Simulation summary

CH4P2Te (P21212, orthorhombic), at 0.5 GPa / HSE06+D3 / mean atomic volume 17.3 Å³ per atom
Al2PAs (R-3m) / GGA-PBEsol / mean atomic volume 22.4 Å³ per atom
C4H20B4Cl2N2O6 (P-1, triclinic), +2.4% uniaxial strain along [010] / rVV10 / mean atomic volume 9.4 Å³ per atom
tantalum dioxide (Fmm2, orthorhombic) / HSE06+D3(BJ) / mean atomic volume 12.1 Å³ per atom [experiment: TaO2 (I41/a): volume = 11.31 Å³/atom (diffraction)]
As4 Fe2 Mo1 V1 (Pm, monoclinic) / r²SCAN / mean atomic volume 15.3 Å³ per atom
Cr1 Mn3 Ni2 (Amm2, orthorhombic), at 4 GPa / PET-OMAD-S (machine-learned potential) / mean atomic volume 10.2 Å³ per atom
C28H20N2O2S2 (P21/c, monoclinic), at 2 GPa / r2SCAN+D3(BJ) / mean atomic volume 8.8 Å³ per atom [experiment: C28H20N2O2S2 (P21/c) at ambient pressure: volume = 10.08 Å³/atom (123 K, diffraction)]
copper vanadium selenide (Imm2, orthorhombic) / GGA-PBEsol / mean atomic volume 19.9 Å³ per atom
Cd1 Mg2 S4 Zn1 (Cm, monoclinic) / vdW-DF-cx / mean atomic volume 23.0 Å³ per atom
V4WRu (P4/mmm) / GGA-PBEsol / mean atomic volume 13.4 Å³ per atom
C4Cl6 (C2/m) / rVV10 / mean atomic volume 23.8 Å³ per atom
Hf1 Se2 Te2 V1 (Cm, monoclinic) / HSE06+D3(BJ) / mean atomic volume 23.9 Å³ per atom
zirconium digermanide (P6222, hexagonal) / LDA / mean atomic volume 17.2 Å³ per atom [experiment: ZrGe2 (Cmcm): volume = 17.78 Å³/atom (diffraction)]
cadmium tin phosphide (Amm2, orthorhombic) / GGA-PBEsol (remark: doubtful: it relaxed to a cell whose proportions differ from the given one's by over 8%) / mean atomic volume 25.3 Å³ per atom
alpha-cristobalite germania, -1% uniaxial strain along [100] / HSE06 / mean atomic volume 15.5 Å³ per atom [experiment: unstrained GeO2 (P42/mnm): volume = 9.20 Å³/atom (diffraction)]
Bi2Te3 (P-3m1), -2% biaxial strain in the (0001) plane / GFN1-xTB (tight binding) / mean atomic volume 29.6 Å³ per atom [experiment: unstrained Bi2Te3 (R-3m): volume = 33.87 Å³/atom (diffraction)]
Hg4 Mg3 Se2 Te5 (R3m, rhombohedral) / GGA-PBEsol / mean atomic volume 32.0 Å³ per atom
Br1 I1 O8 Rb2 (I-4m2, tetragonal), at 10 GPa / r²SCAN / mean atomic volume 15.3 Å³ per atom
Ca1 Mg4 O6 Sr1 (C2/m, monoclinic), +1% biaxial strain in the (001) plane / PET-MAD-S 1.6 (machine-learned potential) / mean atomic volume 12.0 Å³ per atom
ScIr2Ga (Fm-3m) / mBEEF / mean atomic volume 14.7 Å³ per atom
Mo1 Os1 Ta2 (Fm-3m, cubic), +1.5% biaxial strain in the (111) plane / GGA-PBEsol / mean atomic volume 16.2 Å³ per atom
Mo1 O6 Ta2 (P-31m, trigonal) / PBEsol+U / mean atomic volume 11.8 Å³ per atom
Cu1 O2 Zn1 (P3m1, trigonal), +2% uniaxial strain along [1-100] / LDA / mean atomic volume 11.1 Å³ per atom
Cr1 Cu3 (Pmmn, orthorhombic), +1% biaxial strain in the (001) plane / GGA-PBEsol / mean atomic volume 12.2 Å³ per atom
Mn1 S1 Te1 (F-43m, cubic) / vdW-DF-cx / mean atomic volume 18.8 Å³ per atom
pyrite-type SiN2 / PET-OMat-S (machine-learned potential) / mean atomic volume 7.5 Å³ per atom
TiPt3S4Se4 (P3m1), at 1 GPa / GFN1-xTB (tight binding) (remark: doubtful: it relaxed to a cell whose proportions differ from the given one's by over 8%) / mean atomic volume 17.4 Å³ per atom
Ge1 Hf2 O8 Si1 (I-4m2, tetragonal) / TPSS / mean atomic volume 11.4 Å³ per atom
marcasite iron(II) disulfide / r²SCAN / mean atomic volume 13.5 Å³ per atom [experiment: volume = 13.61 Å³/atom (diffraction)]
Sc3NbCo4 (P4/mmm) / r²SCAN / mean atomic volume 15.4 Å³ per atom
As2 Ba3 Bi1 Na3 (P-62m, hexagonal), at 4.5 GPa / r²SCAN / mean atomic volume 28.7 Å³ per atom
As1 Sc4 Te4 (I4/m, tetragonal) / r²SCAN / mean atomic volume 27.0 Å³ per atom